CuNO3 [Cc] | r2SCAN+U+rVV10 | atomic volume: 11.6 Å³ per atom
Pd2Ag4Sn [Cmmm] | r2SCAN+rVV10 | E_f: -0.19 eV atom⁻¹
Cu2C3Se2 [P2_1/m] | r2SCAN | net spin moment: 0.00 μ_B/atom
Al4(P2S6)3 [C2] | r2SCAN+rVV10 | atomic volume: 20.4 Å³ per atom
Hf(CO3)2 [P21/c] | r2SCAN | atomic volume: 12.8 Å³ per atom
Al15CrN16 [P3m1] | r2SCAN | B0: 208 GPa
Fe5As4 [I4/m] | r2SCAN | largest atom-resolved magnetic moment: 2.98 μB | saturation magnetic polarisation Js: 1.00 T | magnitude of the spin polarization at the Fermi level: 12 % | min(E_non-FM) − EFM: 6.3 meV per magnetic atom
KCuSnTe2(100) surface [Pnma] | r2SCAN+rVV10 | γ_surf: 0.23 J m⁻²
C49 TiSi2 [Cmcm] | r2SCAN | atomic volume: 14.2 Å³ per atom [experimental value: TiSi2 (Fddd): volume = 14.14 Å³/atom (diffraction)]
TaCuGa2(101) surface [P4/mmm] | r2SCAN | γ_surf: 1.79 J m⁻²
Hf3AgTe [Cmcm] | r2SCAN+rVV10 | atomic volume: 21.6 Å³ per atom
KAg3Ru2(SO4)6 [P-1], (-111) surface | r2SCAN (remark: perhaps lowered by a distortion) | γ_surf: 0.26 J m⁻²
LuPt [Pm-3m] | r2SCAN | volumetric mass density: 15.57 g/cm³ | formation energy ΔEcp relative to the most competing phases: 46 meV/atom | cohesive energy per atom: 6.34 eV atom⁻¹ | electronic density of states at the Fermi level N(EF): 0.48 per eV per atom
K4SnSe4 [Pnma] | the study of doping limits (r2SCAN, against HSE06's band edges) | p-type pinning level E_pin − E_VBM: 0.38 eV
BaLa2Ga2Si3 [R-3m] | r2SCAN+rVV10 | E_f: -0.69 eV atom⁻¹
BiP9 [P2_1/m] | the study of doping limits (r2SCAN+rVV10, against HSE06's band edges) | n-type doping limit (E_CBM − EF): 0.12 eV